## D022 Ni$_3$V, +0.75% biaxial strain in the (001) plane
r²SCAN+rVV10 results
atomic volume: 10.8 Å^3/atom
lab value: unstrained Ni3V (I4/mmm): volume 11.31 Å³/atom (diffraction)

## Ba2CdIn (space group Fm-3m)
SCAN+rVV10 results
atomic volume: 37.1 Å^3/atom